CuC3N3H4Br (P-1): calculated and measured properties

Volume. Calculations give 11.73 Å³/atom with r²SCAN+rVV10 and 11.88 Å³/atom with r²SCAN+D4. Measurements give 12.20 Å³/atom (203 K, diffraction).